[DFT (PBE)] rocksalt magnesium monosulfide (space group Fm-3m, cubic): volume = 18 Å^3/atom [experiment: volume = 17.61 Å³/atom (diffraction)]
[PET-MAD-S 1.6 (machine-learned potential)] HfC2 (space group P6/mmm, hexagonal) (remark: doubtful: it relaxed to a cell whose proportions differ from the given one's by over 8%): volume = 9 Å^3/atom
[r2SCAN meta-GGA] NbZr2CN2 (space group P3m1, trigonal): volume = 12 Å^3/atom
[DFT (PBEsol)] MgLiBi (space group F-43m, cubic): volume = 23 Å^3/atom
[optB88-vdW] B2 MgSc: volume = 23 Å^3/atom
[MS2] SnMoSe4 (space group I-4, tetragonal): volume = 31 Å^3/atom
[r2SCAN meta-GGA] aluminium arsenide, at a pressure of 2 GPa: volume = 22 Å^3/atom [experiment: AlAs (F-43m) at ambient pressure: volume = 22.67 Å³/atom (diffraction)]
[DFT (PBEsol)] Ti2NbB6 (space group R-3m, rhombohedral): volume = 9 Å^3/atom
[DFT (PBE)] AgAl5 (space group P2/m, monoclinic): volume = 17 Å^3/atom
[DFT (PBE)] ordered In0.25Al0.75N (space group P3m1, trigonal): volume = 12 Å^3/atom
[DFT (PBEsol)] WRuN (space group P4/nmm, tetragonal): volume = 11 Å^3/atom
[PBE+D3(BJ)] orthorhombic SiS2 (space group Ibam), +3.6% uniaxial strain along [100]: volume = 24 Å^3/atom [experiment: unstrained SiS2 (Ibam): volume = 24.65 Å³/atom (diffraction)]
[PET-OMAD-S (machine-learned potential)] B2 RuAl (space group Pm-3m), at 3 GPa: volume = 13 Å^3/atom [experiment: RuAl (Pm-3m) at ambient pressure: volume = 13.39 Å³/atom (diffraction)]
[r2SCAN meta-GGA] ordered Nb0.5Ta0.5Mo (space group Cmmm, orthorhombic): volume = 17 Å^3/atom
[DFT (PBEsol)] TiVC2 (space group P-4m2, tetragonal): volume = 12 Å^3/atom
[AM05] MgZnO2 (space group P4/mmm), -1.2% biaxial strain in the (001) plane: volume = 9 Å^3/atom
[r2SCAN+D3(BJ)] SrGaSiH (space group P3m1, trigonal), (0001)-plane biaxial strain: +2%: volume = 19 Å^3/atom [experiment: unstrained SrGaSiH (P3m1): volume = 19.00 Å³/atom (diffraction)]
[DFT-LDA] TaMo2 (space group Fmmm): volume = 16 Å^3/atom
[DFT-LDA] B2 CuPd (space group Pm-3m): volume = 13 Å^3/atom [experiment: volume = 13.34 Å³/atom (diffraction)]
[r2SCAN meta-GGA] wurtzite ZnO (space group P63mc): volume = 12 Å^3/atom [experiment: volume = 11.90 Å³/atom (298 K, diffraction)]
[DFT-LDA] rock-salt TaC (space group Fm-3m), at 16 GPa: volume = 10 Å^3/atom [experiment: TaC (Fm-3m) at ambient pressure: volume = 11.04 Å³/atom (diffraction)]
[PET-MAD-S 1.6 (machine-learned potential)] L12 Pt3Sn, (001)-plane biaxial strain: +2%: volume = 16 Å^3/atom [experiment: unstrained Pt3Sn (Pm-3m): volume = 16.00 Å³/atom (diffraction)]
[DFT (PBEsol)] Mo3W (space group Fm-3m): volume = 15 Å^3/atom
[r2SCAN+SOC] C15 SrIr2, (001)-plane biaxial strain: +3%: volume = 20 Å^3/atom
[AM05] ZrCd2Al (space group Fm-3m): volume = 20 Å^3/atom
[MACE-MPA-0 (machine-learned potential)] anti-La2O3-type Mg3Sb2, -2% uniaxial deformation along [11-20]: volume = 27 Å^3/atom [experiment: unstrained Mg3Sb2 (P-3m1): volume = 26.18 Å³/atom (diffraction)]
[GFN1-xTB (tight binding)] carbon (space group R-3m, rhombohedral): volume = 9 Å^3/atom [experiment: C (Fd-3m): volume = 5.67 Å³/atom (diffraction)]
[EAM (force field)] palladium, at a pressure of 4 GPa: volume = 14 Å^3/atom [experiment: Pd (Fm-3m) at ambient pressure: volume = 14.71 Å³/atom (diffraction)]
[DFT-LDA] HfNb2N3 (space group I4/mmm): volume = 11 Å^3/atom
[r2SCAN meta-GGA] carborundum (space group P63/mmc, hexagonal): volume = 8 Å^3/atom [experiment: SiC (27-layer polytype, R3m): volume = 10.34 Å³/atom (diffraction)]
[MEAM (force field)] rock-salt TiC (space group Fm-3m), +0.8% biaxial strain in the (001) plane: volume = 11 Å^3/atom [experiment: unstrained TiC (Fm-3m): volume = 10.13 Å³/atom (diffraction)]
[revPBE+D3(BJ)] zinc silicon nitride (space group R3m, rhombohedral): volume = 10 Å^3/atom